{"formula": "hcp Fe", "sg": "P63/mmc", "case": "(0001) surface, 9.6 Å film", "experiment": "bulk Fe (Im-3m): band gap = 0 eV (a metal, no gap)", "xc": "DFT-LDA", "remark": "doubtful", "calculated E_gap [eV]": 0.0}
{"formula": "GaAlH6", "sg": "Imma", "xc": "rev-vdW-DF2", "calculated E_gap [eV]": 1.1}
{"formula": "ZrHfS4", "sg": "C2/m", "xc": "HSE06@PBE", "calculated E_gap [eV]": 1.9}
{"formula": "LaY4N5", "sg": "R-3m", "xc": "HSE06+D3(BJ)-ATM", "calculated E_gap [eV]": 1.0}
{"formula": "MgO(001)", "case": "4.2 Å thick layer", "experiment": "bulk MgO (magnesia, Fm-3m): band gap = 7.8 eV", "xc": "HSE06@PBE", "calculated E_gap [eV]": 4.9}
{"formula": "Li4Bi2NbSbO12", "sg": "Imm2", "xc": "r2SCANh", "calculated E_gap [eV]": 1.7}
{"formula": "B2O3", "sg": "R-3c", "case": "sheet, 4 layers thick", "experiment": "bulk B2O3 (phase not stated): band gap = 9.0 eV", "xc": "r²SCAN", "calculated E_gap [eV]": 5.6}
{"formula": "Mg6SiSn2", "sg": "Immm", "xc": "HSEsol", "remark": "doubtful: the step to a band edge, which was taken from another method's bands, may not hold here", "calculated E_gap [eV]": 0.4}
{"formula": "half-Heusler NiLuSb(110)", "sg": "F-43m", "case": "4.4 Å thick layer", "xc": "GGA-PBEsol", "calculated E_gap [eV]": 0.2}
{"formula": "MgO2(11-20)", "sg": "R-3m", "case": "7.9 Å thick layer", "experiment": "MgO2 (Pa-3): optical gap = 4.41 eV (nanostructure, UV-Vis absorption)", "xc": "GGA-PBE", "calculated E_gap [eV]": 2.3}
{"formula": "rock salt BaS", "experiment": "band gap = 3.8 eV (rock salt, indirect)", "xc": "AM05", "calculated E_gap [eV]": 2.1}
{"formula": "SnSiO4", "sg": "Cmmm", "case": "(010) surface, 9.6 Å film", "xc": "HSE06@PBE", "calculated E_gap [eV]": 3.2}
{"formula": "TiW2", "sg": "Cmmm", "case": "(010) surface, 20.2 Å film", "xc": "GGA-PBE", "calculated E_gap [eV]": 0.0}
{"formula": "SnHfS4", "sg": "Imma", "xc": "GGA-PBE", "calculated E_gap [eV]": 0.3}
{"formula": "wurtzite AlP", "sg": "P63mc", "case": "(10-10) surface, 13.4 Å film", "experiment": "bulk AlP (F-43m): band gap = 2.43 eV", "xc": "GGA-PBE", "calculated E_gap [eV]": 1.7}
{"formula": "Al2ZnO4 spinel", "xc": "HSE06+D3(BJ)", "calculated E_gap [eV]": 6.2}
{"formula": "RuAl", "sg": "R-3m", "experiment": "RuAl (Pm-3m): band gap = 0 eV (metallic, no gap)", "xc": "WC", "calculated E_gap [eV]": 0.0}
{"formula": "Sn2Zn3MgGe2N8", "sg": "P1", "xc": "HSE06@PBE", "calculated E_gap [eV]": 2.1}
{"formula": "HfGeSi2O8", "sg": "P21", "xc": "PBE0", "calculated E_gap [eV]": 7.2}
{"formula": "TiRh", "sg": "P-6m2", "case": "(11-20) surface, 7.1 Å film", "experiment": "bulk TiRh (phase not stated): band gap = 0 eV (a metal, no gap)", "xc": "GGA-PBE", "calculated E_gap [eV]": 0.0}
{"formula": "ZrO2(100)", "sg": "P42/nmc", "case": "3.6 Å thick layer", "experiment": "bulk ZrO2 (tetragonal, P42/nmc): band gap = 5.8 eV", "xc": "GGA-PBE", "calculated E_gap [eV]": 3.6}
{"formula": "GeSi3O8", "sg": "P-4", "xc": "HSE06@PBE", "calculated E_gap [eV]": 7.1}
{"formula": "MoP", "sg": "P-6m2", "case": "(11-20) surface, 8.0 Å film", "experiment": "bulk MoP (P-6m2): band gap = 0 eV (a metal, no gap)", "xc": "DFT-LDA", "calculated E_gap [eV]": 0.0}
{"formula": "Sn2CGe(100)", "sg": "Pmn21", "case": "7.8 Å thick layer", "xc": "GGA-PBEsol", "calculated E_gap [eV]": 0.3}
{"formula": "ZnMgSi2N4", "sg": "Pc", "xc": "HSE", "calculated E_gap [eV]": 4.8}
{"formula": "β-GaS", "sg": "P63/mmc", "case": "sheet, 2 layers thick", "experiment": "GaS (2H hexagonal, P63/mmc): band gap = 2.7 eV (few layers, 5 layers, spectroscopic imaging ellipsometry)", "xc": "PBE0@PBE", "calculated E_gap [eV]": 3.5}
{"formula": "AlSc2N3(110)", "sg": "I4/mmm", "case": "6.6 Å thick layer", "xc": "rev-vdW-DF2", "calculated E_gap [eV]": 0.9}
{"formula": "SnPb3O4", "sg": "Pm", "case": "sheet, 1 monolayer", "xc": "rev-vdW-DF2", "calculated E_gap [eV]": 2.3}
{"formula": "HfZrSiGeO8", "sg": "I-4", "xc": "PW91", "calculated E_gap [eV]": 3.9}
{"formula": "AlGaAs2", "sg": "Cm", "xc": "HSE06@PBE", "calculated E_gap [eV]": 1.9}
{"formula": "InSc5N6", "sg": "C2/m", "xc": "TPSS", "calculated E_gap [eV]": 0.6}
{"formula": "BaCO3", "sg": "Pnma", "case": "(001) surface, 4.4 Å film", "xc": "HSE06@PBE", "calculated E_gap [eV]": 5.1}